1. tetragonal Fe<sub>3</sub>CoNi<sub>12</sub> (No. 123): HSE06 E<sub>form</sub> -0.22 eV per atom
2. trigonal Ba<sub>2</sub>Ca<sub>7</sub> (No. 162): OFR2 (remark: doubtful: it includes the strain energy of another functional's geometry) E<sub>form</sub> 0.04 eV per atom
3. Mg3NiO4 (Cmmm): HSE06 E<sub>form</sub> -2.48 eV per atom
4. CoPt5 (P4/mmm): PBEsol E<sub>form</sub> -0.04 eV per atom
5. rhombohedral MgBiO<sub>3</sub> (No. 146): MACE-MPA-0 (machine-learned potential) E<sub>form</sub> -1.80 eV per atom
6. GaSc2Al2N5 (C2/m): LDA (remark: doubtful: it includes the strain energy of another functional's geometry) E<sub>form</sub> -1.79 eV per atom
7. Cs2InCrCl6 (Fm-3m): HSE06 (remark: not the ground state) E<sub>form</sub> -1.65 eV per atom
8. monoclinic Na<sub>2</sub>TaNbSe<sub>3</sub>Te (No. 8): SevenNet-l3i5 (machine-learned potential) E<sub>form</sub> -0.86 eV per atom
9. monoclinic Ta<sub>2</sub>Te<sub>2</sub>Se (No. 12), ultrathin sheet, 1 layer thick: SevenNet-0 (machine-learned potential) (remark: doubtful: it includes the strain energy of another functional's geometry) E<sub>form</sub> -0.53 eV per atom
10. cubic YAuCuIn (No. 216): r2SCAN E<sub>form</sub> -0.56 eV per atom
11. triclinic In<sub>3</sub>Bi<sub>3</sub>Te<sub>2</sub>Se<sub>4</sub> (No. 1): HSE06 E<sub>form</sub> -0.32 eV per atom
12. La8Bi2AsP3Te2 (C2/m): r2SCAN E<sub>form</sub> -1.74 eV per atom
13. triclinic Se<sub>3</sub>S<sub>5</sub> (No. 1): PBEsol+D3 (remark: doubtful: it includes the strain energy of another functional's geometry) E<sub>form</sub> 0.01 eV per atom
14. rhombohedral Rb<sub>3</sub>K<sub>2</sub>CuAs<sub>2</sub> (No. 166): r2SCAN E<sub>form</sub> -0.45 eV per atom
15. rhombohedral InGa<sub>4</sub>As<sub>3</sub>Sb<sub>2</sub> (No. 160): HSE06 (remark: doubtful: it includes the strain energy of another functional's geometry) E<sub>form</sub> -0.32 eV per atom
16. monoclinic Hf<sub>2</sub>TiN<sub>2</sub> (No. 12): SCAN (remark: doubtful: it includes the strain energy of another functional's geometry) E<sub>form</sub> -1.67 eV per atom
17. triclinic TaV<sub>2</sub>Ir<sub>3</sub>Rh<sub>3</sub>Co<sub>3</sub> (No. 2): PBEsol E<sub>form</sub> -0.40 eV per atom
18. tetragonal YbFe<sub>4</sub>Ge<sub>2</sub> (No. 136): PBEsol E<sub>form</sub> -0.30 eV per atom
19. triclinic ordered InSe<sub>0.25</sub>S<sub>0.75</sub> (No. 1): vdW-DF3-opt2 (remark: doubtful: it includes the strain energy of another functional's geometry) E<sub>form</sub> -0.58 eV per atom
20. rhombohedral Au<sub>2</sub>AgZn (No. 166): vdW-DF-cx (remark: doubtful: it includes the strain energy of another functional's geometry) E<sub>form</sub> -0.09 eV per atom
21. trigonal LaSc<sub>2</sub>NO<sub>2</sub> (No. 164): r2SCAN E<sub>form</sub> -2.86 eV per atom
22. monoclinic La<sub>2</sub>Zn<sub>2</sub>SiGe (No. 12): LDA (remark: doubtful: it includes the strain energy of another functional's geometry) E<sub>form</sub> -0.67 eV per atom
23. tetragonal SrIn<sub>8</sub> (No. 139): LDA (remark: doubtful: it includes the strain energy of another functional's geometry) E<sub>form</sub> -0.16 eV per atom
24. monoclinic HgN<sub>2</sub> (No. 12): LDA (remark: doubtful: it includes the strain energy of another functional's geometry) E<sub>form</sub> 0.11 eV per atom
25. orthorhombic Zr<sub>2</sub>Cu<sub>3</sub>Ga (No. 69): r2SCAN E<sub>form</sub> -0.29 eV per atom
26. HfZrSn2Se8, sheet: r2SCAN E<sub>form</sub> -0.92 eV per atom
27. La2Co7PtSi2 (C2/m): LDA (remark: doubtful: it includes the strain energy of another functional's geometry) E<sub>form</sub> -0.40 eV per atom
28. orthorhombic Ag<sub>2</sub>SnS<sub>2</sub>Se (No. 36): vdW-DF3-opt1 (remark: doubtful: it includes the strain energy of another functional's geometry) E<sub>form</sub> -0.24 eV per atom
29. orthorhombic BaUO<sub>4</sub> (No. 57): SCAN (remark: doubtful: it includes the strain energy of another functional's geometry) E<sub>form</sub> -3.48 eV per atom; vs expt.: formation enthalpy = -1988 kJ/mol
30. monoclinic Al<sub>5</sub>GaN<sub>2</sub>As<sub>4</sub> (No. 8): PET-OMAD-S (machine-learned potential) E<sub>form</sub> -0.38 eV per atom
31. tetragonal HfIr<sub>5</sub>Al<sub>4</sub> (No. 123): BEEF-vdW (remark: doubtful: it includes the strain energy of another functional's geometry) E<sub>form</sub> -0.97 eV per atom
32. tetragonal Si<sub>4</sub>C (No. 141): r2SCAN E<sub>form</sub> 0.24 eV per atom